Compound & Symmetry & Case & Theory & Remark & Result & experiment \\
\hline
MoCl6 & P-31m & - & PET-OMat-S+D3(BJ) (machine-learned potential) & - & volume 25.1 Å³ per atom & - \\
CaSc2O4 & Pnma & +1.5% uniaxial strain along [010] & r2SCAN meta-GGA & - & lattice constant a 9.430 angstrom; cell length b 3.194 angstrom; c-axis length 11.09 angstrom; crystallographic density D$_x$ 3.857 g/cm³; mean nearest-neighbour distance 2.144 angstrom; shortest Ca–neighbor distance in the first coordination shell 2.430 angstrom & CaSc2O4 (Pnma): a = 9.65, b = 3.16, c = 11.2 Å (diffraction, on the paper's own axes); unstrained CaSc2O4 (Pnma): density 3.89 g/cm³ \\
BaSi2 & P4332 & +2.4% biaxial strain in the (001) plane, other dimensions held & GW (G0W0 from r²SCAN) & doubtful & computed band-gap energy 0.33 eV & unstrained BaSi2 (Pnma): band gap 1.3 eV \\
ordered MgTe$_{0.5}$Se$_{2.5}$ & No. 15 & - & r2SCAN meta-GGA & - & crystallographic density D$_x$ 4.633 g/cm³; mean nearest-neighbour distance 2.580 angstrom; lattice constant a 12.62 angstrom; cell length b 7.035 angstrom; c-axis length 9.402 angstrom; interaxial angle β in the conventional cell 101.3 degrees & - \\
Co-Au compound CoAu$_5$ & No. 65 & in the CoPt$_5$ lattice & LAK & - & computed band-gap energy 0.00 eV & - \\
ordered Mo$_{0.25}$W$_{0.75}$Rh$_2$ & No. 8 & ordered variant in Imm2 & r2SCAN meta-GGA & - & volume 14.2 Å³ per atom & - \\
scandium zirconium sulfide (Sc$_4$ZrS) & No. 15 & - & r2SCAN meta-GGA & - & volume 23.1 Å³ per atom & - \\
C$_7$H$_8$O$_2$Te & No. 2 & - & r²SCAN+D3(BJ) & - & volume 10.6 Å³ per atom & - \\
TiNi2Sb & Fm-3m & - & DFT-LDA & - & computed band-gap energy 0.00 eV & - \\
strontium titanium fluoride (SrTiF$_6$) & No. 225 & - & HSE06+BSE & - & exciton binding energy (lowest direct state) 3.974 eV; energy of the first bright exciton 4.308 eV; n(589 nm) with excitonic effects 1.534 & - \\
2H-SnS$_2$ & - & - & r²SCAN+D3(BJ) & - & softest optical mode frequency at q = 0 (negative if unstable) 209.0 cm^-1 & - \\
Mn-Pt-Ni-Al compound MnPtNiAl & No. 216 & pressurized to 4 GPa & MACE-MPA-0 (machine-learned potential) & - & volume 13.3 Å³ per atom & - \\
Ca$_2$Zn$_2$S$_3$Se & No. 156 & - & DFT (PBEsol) & - & direction-averaged hole mass m$_h$ (harmonic mean) 0.406 m_0 & - \\
Mg$_2$TeO$_5$ & No. 15 & - & mTASK & - & average electron effective mass 0.63 m_0 & - \\
Ge$_2$HCl$_5$ & No. 14 & - & r²SCAN+D3(BJ) & - & computed band-gap energy 4.16 eV & - \\
Ti-Pd compound Ti$_2$Pd$_3$ & No. 63 & - & optB88-vdW & doubtful: it includes the strain energy of another functional's geometry & E$_f$ -0.61 eV/atom & - \\
C6H22Br4N2Sn & P-1 & - & r2SCAN meta-GGA & - & direction-averaged hole mass m$_h$ (harmonic mean) 2.924 m_0 & - \\
tin hafnium sulfide (Sn$_2$HfS$_6$) & - & sheet, in the Sn$_2$PtS$_6$ lattice & HSE06 hybrid DFT & - & electron affinity χ 5.25 eV & - \\
NiAs-type BaO & No. 194 & ε$_{biax}$ = -2.4% in the (11-20) plane & HSE06 hybrid DFT & - & computed band-gap energy 3.81 eV & unstrained BaO (rocksalt, Fm-3m): band gap 4.0 eV \\
lithium strontium bismuth antimonide (Li$_4$Sr$_4$Bi$_3$Sb) & No. 107 & - & GLLB-SC & doubtful & average electron effective mass 0.52 m_0 & - \\
sodium chloride (NaCl) & No. 160 & - & MACE-MPA-0 (machine-learned potential) & - & volume 31.0 Å³ per atom & NaCl (Fm-3m): volume 22.43 Å³/atom (diffraction) \\
Sn9Si2C & P3m1 & - & MACE-MPA-0 (machine-learned potential) & - & C44 15.14 GPa; Hill-averaged Poisson ratio 0.344; empirical Vickers hardness estimate 2.425 GPa; longitudinal wave speed c$_L$ in a polycrystal 3.552 km s⁻¹; aggregate shear-wave velocity V$_S$ 1.734 km s⁻¹; θ$_D$ from the mean sound velocity 187.8 K & - \\
CrGaB2O6 & R-3 & +0.75% uniaxial strain along [0001] & DFT (PBEsol) & - & net magnetization 0.30 μB/atom & - \\
NbPd & P2/m & - & MACE-MPA-0 (machine-learned potential) & - & softest optical mode frequency at q = 0 (negative if unstable) 64.35 cm^-1 & - \\